Simulation summary

With DFT (PBEsol), we obtain for B2 CoGa (Pm-3m) (at 20 GPa) a calculated energy gap of 0.00 eV.
Calculations on Mg2CdZnTe4 (Cm) with evGW0@r²SCAN yield a calculated energy gap of 2.80 eV.
With DFT (PBEsol), we obtain for PtFeMnTi (No. 216) (+0.75% biaxial strain in the (001) plane) a calculated energy gap of 0.00 eV.
With WC, we obtain for ordered AlP0.5As0.5 (No. 166) (on the lattice of Ga2PAs) a calculated energy gap of 0.21 eV.
With DFT (PBEsol), we obtain for Ni7Rh (No. 225) (-2.4% biaxial strain in the (001) plane, other dimensions held) a calculated energy gap of 0.00 eV.
Calculations on Si5Ge6C (No. 6) (at 6 GPa) with hybrid DFT (HSE06) yield a calculated energy gap of 0.00 eV.
With MS2, we obtain for CoRb3H6 (No. 225) (+1.2% biaxial strain in the (111) plane) a calculated energy gap of 3.03 eV.
With HSEsol, we obtain for RhBaSO6 (No. 149) (+2.25% shear strain between [0001] and [11-20]) (remark: doubtful: the cells may differ in a second way, such as a distortion that only some of them made, so their differences needn't come from the stated change) a calculated energy gap of 1.45 eV.
Calculations on Cu2MnAlO4 (P-3m1) with MS-PBEl yield a calculated energy gap of 0.00 eV.
Calculations on HfZrTi2S4Se4 (C2/m) with r²SCAN+SOC yield a calculated energy gap of 0.00 eV.
With DFT (r2SCAN), we obtain for Ru4CuAgPtNi (No. 25) a calculated energy gap of 0.00 eV.
With DFT (PBEsol), we obtain for Co3Ni (Pm-3m) (at 8 GPa) a calculated energy gap of 0.00 eV.
Calculations on SrNiO3 (Pm-3m) with DFT (r2SCAN) yield a calculated energy gap of 0.00 eV.
Calculations on Pb2CuLiCl6 (No. 146) with hybrid DFT (HSE06) yield a calculated energy gap of 3.89 eV.
With HSE06+D3, we obtain for C6H4F4Br2As2 (No. 2) a calculated energy gap of 2.86 eV.
Calculations on AgIrW2 (No. 25) (at 4 GPa) with hybrid DFT (HSE06) yield a calculated energy gap of 0.00 eV.
With DFT-LDA, we obtain for In3Co (No. 136) (-1.6% biaxial strain in the (100) plane) a calculated energy gap of 0.00 eV.
With PBEsol+DMFT, we obtain for CoMn2Si3 (No. 65) (remark: not the ground state) a calculated energy gap of 0.00 eV.
With BLYP, we obtain for Zn3SSe2 (No. 156) a calculated energy gap of 1.36 eV.
With hybrid DFT (HSE06), we obtain for AgAsSeS (No. 160) a calculated energy gap of 0.64 eV.
With TM, we obtain for Ag12InSn2 (I4/m) a calculated energy gap of 0.00 eV.
Calculations on Ba2AuN (Cmcm) (-2% biaxial strain in the (001) plane) with hybrid DFT (HSE06) yield a calculated energy gap of 0.16 eV.
With DFT (PBEsol), we obtain for Hg4Mg3Se2Te5 (No. 160) (at 4 GPa) a calculated energy gap of 0.00 eV.
Calculations on Sc3AlIn2F14 (Imm2) with N12-SX yield a calculated energy gap of 4.57 eV.
With DFT (PBEsol), we obtain for Sc2Ge2Te7 (No. 12) a calculated energy gap of 0.00 eV.
Calculations on Sn4HfSe10 (No. 164) (-3% uniaxial strain along [1-100]) with HSE06+D3 yield a calculated energy gap of 0.87 eV.
With hybrid DFT (HSE06), we obtain for BaAu2SiS3Se (P1) (P1 order with 40% unlike pairs) a calculated energy gap of 1.89 eV.
With hybrid DFT (HSE06), we obtain for Au2InSeS2 (Cc) (on the lattice of Cu2InSeS2) a calculated energy gap of 0.00 eV.
With DFT-LDA, we obtain for rock-salt InN (Fm-3m) (-2.4% biaxial strain in the (001) plane) a calculated energy gap of 0.33 eV. Measurements on unstrained InN (P63mc) find a band gap of 0.7 eV (photoluminescence).
Calculations on In3As2Sb (No. 71) with DFT (r2SCAN) yield a calculated energy gap of 0.00 eV.
Calculations on MnNaRbH6 (No. 216) (on the lattice of KNaMnH6) with PBEsol+DMFT yield a calculated energy gap of 2.74 eV.
Calculations on Re2AlGaSi2 (Pmma) with hybrid DFT (HSE06) yield a calculated energy gap of 1.00 eV.